{"formula": "B2 TiRu", "sg": "Pm-3m", "xc": "CHGNet 0.3.0 (machine-learned potential)", "volume [Å³/atom]": 14.7, "experiment": "volume = 14.47 Å³/atom (diffraction)"}
{"formula": "Al8Te3Se2S3", "sg": "P4mm", "xc": "GGA-PBE", "volume [Å³/atom]": 25.9}
{"formula": "PtGe", "sg": "R-3m", "xc": "rev-vdW-DF2", "volume [Å³/atom]": 22.4, "experiment": "PtGe (Pnma): volume = 16.08 Å³/atom (diffraction)"}
{"formula": "KNbO3", "sg": "R-3", "xc": "GGA-PBEsol", "volume [Å³/atom]": 15.0, "experiment": "KNbO3 (P4mm): volume = 12.98 Å³/atom (diffraction)"}
{"formula": "HfZrSn2O8", "sg": "P2", "xc": "r²SCAN", "volume [Å³/atom]": 12.1}
{"formula": "HfVGeO6", "sg": "P3m1", "case": "at 10 GPa", "xc": "CHGNet 0.3.0 (machine-learned potential)", "volume [Å³/atom]": 9.5}
{"formula": "CsH2SbO4", "sg": "P2_1", "case": "biaxially strained by -2.25% in the (001) plane", "xc": "GGA-PBE", "volume [Å³/atom]": 18.2}
{"formula": "YRe2Fe10", "sg": "Immm", "xc": "GGA-PBE", "volume [Å³/atom]": 13.1}
{"formula": "cubic PbZrO3", "xc": "PET-OMat-S (machine-learned potential)", "volume [Å³/atom]": 14.7, "experiment": "PbZrO3 (Pbam): volume = 14.25 Å³/atom (300 K, diffraction)"}
{"formula": "HfTi3C3N", "sg": "R3m", "case": "-1.5% biaxial strain in the (0001) plane", "xc": "PET-OMat-S (machine-learned potential)", "volume [Å³/atom]": 10.4}
{"formula": "ordered Sr0.5Ca0.5F2", "sg": "P4/mmm", "xc": "WC", "volume [Å³/atom]": 14.6}
{"formula": "ordered Ge0.5Si0.5O2", "sg": "I-4m2", "xc": "r²SCAN", "volume [Å³/atom]": 9.5}
{"formula": "TiSnAs2Se2", "sg": "Imm2", "xc": "MACE-MPA-0 (machine-learned potential)", "volume [Å³/atom]": 22.8}
{"formula": "wurtzite InN", "case": "biaxially strained by +1% in the (0001) plane", "xc": "MACE-MPA-0 (machine-learned potential)", "volume [Å³/atom]": 16.4, "experiment": "unstrained InN (P63mc): volume = 15.39 Å³/atom (diffraction)"}
{"formula": "Bi4P2Te5Se", "sg": "P3m1", "case": "biaxially strained by -2% in the (10-10) plane", "xc": "GGA-PBEsol", "volume [Å³/atom]": 28.3}
{"formula": "Cd5Zn5S2Te8", "sg": "Cm", "xc": "GGA-PBEsol", "volume [Å³/atom]": 29.0}
{"formula": "Hf2Ni2Sn", "sg": "P4/mbm", "xc": "PET-MAD-S 1.6 (machine-learned potential)", "volume [Å³/atom]": 16.6}
{"formula": "TiTaCo6", "sg": "P4/mmm", "xc": "SevenNet-l3i5 (machine-learned potential)", "volume [Å³/atom]": 11.9}
{"formula": "Ca3MnO4", "sg": "Pm-3m", "xc": "MACE-MPA-0 (machine-learned potential)", "volume [Å³/atom]": 13.5}
{"formula": "InAl2N3", "sg": "P3m1", "xc": "GGA-PBEsol", "volume [Å³/atom]": 12.1}
{"formula": "Ti4Al2CN", "sg": "P-3m1", "xc": "GGA-PBEsol", "volume [Å³/atom]": 13.3}
{"formula": "Ta2NbWO8", "sg": "P2/m", "xc": "PET-OMAD-S (machine-learned potential)", "volume [Å³/atom]": 11.5}
{"formula": "CuAu-ordered AlGaAs2", "sg": "P-4m2", "xc": "SevenNet-0+D3(BJ) (machine-learned potential)", "volume [Å³/atom]": 22.8}
{"formula": "delta-WN", "sg": "P-6m2", "case": "biaxially strained by -0.8% in the (0001) plane", "xc": "GGA-PBE", "volume [Å³/atom]": 10.3, "experiment": "unstrained WN (P-6m2): volume = 10.23 Å³/atom (diffraction)"}
{"formula": "NiCu5Al2", "sg": "R-3m", "case": "-3% biaxial strain in the (11-20) plane", "xc": "GGA-PBEsol", "volume [Å³/atom]": 11.4}
{"formula": "Sn3Ge2Si", "sg": "P3m1", "xc": "GGA-PBE", "volume [Å³/atom]": 29.3}
{"formula": "GeMoSi", "sg": "P-62m", "case": "at a pressure of 3 GPa", "xc": "PET-MAD-S 1.6 (machine-learned potential)", "volume [Å³/atom]": 14.7}
{"formula": "CuAu-ordered GaP0.5As0.5", "case": "biaxially strained by -1.6% in the (001) plane", "xc": "MACE-MPA-0 (machine-learned potential)", "volume [Å³/atom]": 21.8}
{"formula": "FeSn2", "sg": "Fmmm", "xc": "GGA-PBE", "volume [Å³/atom]": 19.1, "experiment": "FeSn2 (I4/mcm): volume = 18.92 Å³/atom (295 K, diffraction)"}
{"formula": "V5P4Br4", "sg": "Cm", "case": "-1% biaxial strain in the (001) plane", "xc": "MACE-MPA-0 (machine-learned potential)", "volume [Å³/atom]": 19.6}
{"formula": "Mg4SnSiO8", "sg": "F-43m", "case": "biaxially strained by -2.4% in the (001) plane", "xc": "rigid-ion Morse (force field)", "volume [Å³/atom]": 10.6}
{"formula": "MnNbO2S2", "sg": "Pm", "case": "at a pressure of 8 GPa", "xc": "PW91", "remark": "doubtful", "volume [Å³/atom]": 14.1}